Computed values

We ran rVV10 on HfGeTi2S8 [Pmm2, no. 25] and found that its volume is 21.9 Å³/atom.
When Y3Cr3Co5Sn4 [P63mc, no. 186] is calculated with DFT (PBE), the formation energy is -0.22 eV/atom.
When SnGeSi5C5 [Cm, no. 8] (+2% isotropic strain within the (001) plane) is calculated with DFT (r2SCAN), the density of states within about 0.4 eV of the Fermi level is 0.146 states/eV per atom, the energy relative to the unstrained cell is 7.817 meV/atom and the mean in-plane stress, positive in tension is 3.594 GPa.
When ordered Ge0.75Sn0.25 [P-3m1, no. 164] is calculated with PET-OMat-S (machine-learned potential), the formation energy is 0.04 eV/atom.
When GeSi3O8 [P2/m] (+3% uniaxial strain along [100], other dimensions held) is calculated with PET-MAD-S 1.6 (machine-learned potential), the energy relative to the unstrained cell is 8.496 meV/atom and the uniaxial stress, positive in tension is 10.71 GPa.
When In2B3N3Sb2 [Cm, no. 8] (at 5 gigapascals) is calculated with DFT (PBEsol), the density of states within about 0.2 eV of the Fermi level is 0.231 states/eV per atom.
We ran PET-OMat-S (machine-learned potential) on MnFePt6 [P4/mmm] (+0.5% uniaxial strain along [110]) and found that its energy relative to the unstrained cell is 0.237 meV/atom and its uniaxial stress, positive in tension is 1.003 GPa.
In the lab, TiRu (Pm-3m) shows a = 3.06 Å. When B2 TiRu is calculated with DFT (PBE), the density is 8.471 g/cm³, the mean distance to the nearest neighbour is 2.667 Å, the lattice constant a is 3.079 Å and the mean distance from the Ti site to its 8 nearest neighbours is 2.667 Å.
When Sr2CaF6 [Immm, no. 71] (at 15 gigapascals) is calculated with DFT (PBEsol), the mean electron effective mass is 0.53 m_e.
When rhodochrosite (manganous carbonate) (-1.5% isotropic strain within the (10-10) plane) is calculated with SCAN, the net magnetic moment is 0.00 μB/atom.
In experiments on CsPbI3 (Pnma) at ambient pressure, the volume is 47.46 Å³/atom (295 K, diffraction). When cubic caesium lead triiodide (at 4 gigapascals) is calculated with DFT (LDA), the volume is 40.5 Å³/atom.
We ran DFT (PBEsol) on NbWC2 [P-6m2, no. 187] and found that its volume is 12.4 Å³/atom.
We ran DFT (PBEsol) on Sc2GaAlO6 [R3, no. 146] (+3% isotropic strain within the (0001) plane) and found that its calculated band gap is 4.10 eV.
When Co4HfZrSi4 [C2/m] (-1% biaxial strain in the (010) plane) is calculated with MACE-MPA-0 (machine-learned potential), the energy relative to the unstrained cell is 3.043 meV/atom and the mean in-plane stress, positive in tension is -3.683 GPa.
When Mg3S2Se [I4/mmm, no. 139] is calculated with DFT (PBEsol), the density is 3.262 g/cm³, the mean distance to the nearest neighbour is 2.579 Å, the lattice constant a is 3.732 Å, the lattice constant c is 15.79 Å and the mean distance from the Mg site to its 6 nearest neighbours is 2.637 Å.
Experiment gives BaSrTi2O6 (alloy, Pm-3m) a smallest direct gap of 3.96 eV (film, optical transmittance). We ran DFT (LDA) on BST 50/50 [Fm-3m, no. 225] (-1.2% isotropic strain within the (110) plane) and found that its calculated smallest direct gap is 1.786 eV.
When MgSnGe2O4 [I4mm, no. 107] (at 0.5 gigapascals) is calculated with DFT (LDA), the calculated band gap is 0.73 eV.
We ran DFT (r2SCAN) on BaMg2V2O8 [R-3, no. 148] and found that its largest spin moment on one atom is 0.000 μB.
We ran DFT (PBEsol) on BaSnTi2O6 [P4/mmm, no. 123] and found that its formation energy is -2.76 eV/atom.
We ran PET-OMAD-S (machine-learned potential) on HfZrNb2O8 [P2/m, no. 10] ([010] axis strained uniaxially by +1.5%) and found that its volume is 10.4 Å³/atom.
When In2Ga5AlN8 [Cm, no. 8] (+1.5% isotropic strain within the (100) plane) is calculated with DFT (PBEsol), the longest distance from N to its first shell of neighbours is 2.169 Å and the strain normal to the (100) plane is -0.838 %.
When antiperovskite Ca3PbO (at 1 gigapascals) is calculated with DFT (PBEsol) (remark: doubtful), the longitudinal speed of sound in a polycrystal is 4.854 km/s, the transverse speed of sound in a polycrystal is 2.970 km/s and the elastic Debye temperature is 349.4 K.
We ran vdW-DF-cx on SnZr5N8 [F-43m, no. 216] (remark: doubtful: it includes the strain energy of another functional's geometry) and found that its formation energy is -1.64 eV/atom.
When antifluorite dipotassium monoxide ([111] axis strained uniaxially by -0.8%) is calculated with PET-OMAD-S (machine-learned potential), the energy relative to the unstrained cell is 0.096 meV/atom and the uniaxial stress, positive in tension is -0.182 GPa.
When Li2CrF6 [P42/mnm] (+1% uniaxial strain along [001], other dimensions held) is calculated with vdW-DF-C09, the net magnetic moment is 0.22 μB/atom.
When CoNi3Cu8 [Pm-3m, no. 221] is calculated with LAK (remark: doubtful: it includes the strain energy of another functional's geometry), the formation energy is 0.55 eV/atom.
We ran PW91 on InMnO3 [P63/mmc] (on the lattice of InCoO3) and found that its net magnetic moment is 0.77 μB/atom.
Measurements on unstrained FeAl (Pm-3m) find an ordered moment of 0 μB (for Fe). We ran RPBE on iron monoaluminide [Pm-3m, no. 221] ([001] axis strained uniaxially by +2%) and found that its density of states within about 0.2 eV of the Fermi level is 1.167 states/eV per atom, its mean Fermi velocity is 2.858 10⁵ m/s, its spin polarisation near the Fermi level is -78.63 %, its largest spin moment on one atom is 0.778 μB, its energy relative to the unstrained cell is 2.087 meV/atom and its uniaxial stress, positive in tension is 2.520 GPa.
We ran DFT (PBEsol) on Co3Cu4Pt [P3m1, no. 156] (+2.4% biaxial (0001) strain at constant perpendicular cell length) and found that its density of states within about 0.2 eV of the Fermi level is 0.675 states/eV per atom, its spin polarisation near the Fermi level is -49.78 %, its largest spin moment on one atom is 1.678 μB, its energy relative to the unstrained cell is 19.38 meV/atom and its mean in-plane stress, positive in tension is 10.38 GPa.
We ran DFT (PBE) on FePtNi2 [Pmm2, no. 25] and found that its density of states within about 0.4 eV of the Fermi level is 0.894 states/eV per atom, its spin polarisation near the Fermi level is -53.60 % and its largest spin moment on one atom is 3.013 μB.
Experiment gives MgPbF6 (R-3) at ambient pressure a volume of 13.88 Å³/atom (diffraction). When MgPbF6 [P4/mmm, no. 123] (at 6 gigapascals) is calculated with MACE-MPA-0 (machine-learned potential), the volume is 17.2 Å³/atom.
Experiment gives unstrained Mo3InTe3 (P63/m) a band gap of 0 eV (a metal, no gap). We ran DFT (r2SCAN) on Mo3InTe3 [P63/m, no. 176] (+3% isotropic strain within the (0001) plane) and found that its calculated band gap is 0.00 eV.